Crystal & Symmetry & System & Theory & Remark & Result & lab value \\
\hline
orthorhombic silver aluminum oxide & - & As replacing Al, sublattice concentration 1/8 & HSEsol & - & calculated max. energy gap near EF 1.999 eV; calculated occupied-unoccupied gap 1.999 eV & undoped AgAlO2 (Pna21): band gap = 2.83 eV \\
Ba2SrAl2SnO9 & P-3m1, no. 164 & - & LAK & - & DOS near EF (about ±0.4 eV) 0.704 states/eV per atom & - \\
TiGeO4 & P21/c, no. 14 & (001) surface plane, 9.8-Å-thick slab & rigid-ion Morse (force field) & - & surface energy 1.92 J m⁻² & - \\
Sr2Au & I4/mcm & neutral N interstitial, 24-atom cell & HSE06 & - & DOS near EF (about ±0.4 eV) 0.536 states/eV per atom & - \\
Nb5Ge2Sb & I4/mcm, no. 140 & neutral H interstitial defect, 32-site supercell, all Δμ = 0 relative to the elemental phases & rev-vdW-DF2 & doubtful: it includes the strain energy of another functional's geometry & defect formation energy -0.46 eV & - \\
Gd3YO6 & R-3 & Al substituting for Y (site 2 of 2), 1 in 4 & PBEsol & - & lattice parameter along the a axis 9.527 Å; lattice parameter c 11.30 Å; avg. dopant–NN distance (6 neighbors) 2.004 Å; per-atom volume change ΔV/V0 -2.892 % & - \\
CaIr2GaSi & - & (100)-oriented film, around 8 Å in thickness, indices relative to the ordered structure's axes, outermost Ca exchanged for Eu & PBEsol & - & avg. NN distance rNN 2.517 Å; thickness excluding van der Waals radii 6.340 Å; separation between a replacement atom and the closest atom in the rest of the thin film 3.077 Å & - \\
Sc2Mn2CSi2 & I4/mmm, no. 139 & (100) surface plane, 3.8-Å-thick slab & HSE06 & - & calculated Eg 0.00 eV & - \\
Mg4Pt2Ga3 & C2/m, no. 12 & (100) surface plane, 13.6-Å-thick slab & PBEsol & - & calculated Eg 0.00 eV & - \\
SnSiGe2 & P-3m1, no. 164 & (10-10) surface plane, d_slab = 10.7 Å, hydrogen termination & SOGGA & - & E_vac − E_VBM 4.23 eV & - \\
MnSbTe & P3m1, no. 156 & two-dimensional structure, 2L & rVV10 & - & avg. NN distance rNN 2.695 Å; thickness excluding van der Waals radii 9.350 Å; mean layer spacing 6.134 Å & - \\
Ag3CuIn & Pnma, no. 62 & - & PBEsol & - & lowest optical phonon frequency at Γ (imaginary shown as negative) 21.87 cm^-1 & - \\
ZrGaSe & P4/nmm, no. 129 & I replacing Se, sublattice concentration 1/8 & SCAN & doubtful: it includes the strain energy of another functional's geometry & substitutional energy 1.48 eV & - \\
Mg4Pt2GaSi & P-6m2 & (11-20) surface, 10.8 Å film & r²SCAN+SOC & doubtful: it includes the strain energy of another functional's geometry & surface energy 1.22 J m⁻² & - \\
CuAgMnSiS4 & I-4 & - & PBEsol & - & enthalpy of formation -0.47 eV atom⁻¹ & - \\
Zr4ZnInC2 & P-6m2, no. 187 & - & r2SCAN & - & DOS near EF (about ±0.4 eV) 0.520 states/eV per atom & - \\